Ti2ZrCN2 (I4mm); DFT-PBEsol; DOS near EF (about ±0.4 eV): 0.315 states/eV per atom
NiAs-type chromium antimonide(11-20) surface, film thickness 4.0 Å; DFT (r2SCAN); magnetic moment per atom: 1.50 μB per atom
Al3Ga3As4Bi2 (Cm), neutral Ga-on-As antisite (site 2 of 2), 48-atom cell; r2SCAN+rVV10 (remark: doubtful); net spin magnetization integrated over the cell: 0.250 μ_B; maximum spin magnetic moment on a single atom: 0.025 μ_B
AlGaO3(11-20) surface (No. 161), film thickness 4.9 Å; HSE06@PBE; calculated Eg^dir: 3.702 eV [experiment: AlGaO3 (alloy, R-3c): band gap 6.45 eV (film, XPS energy-loss onset)]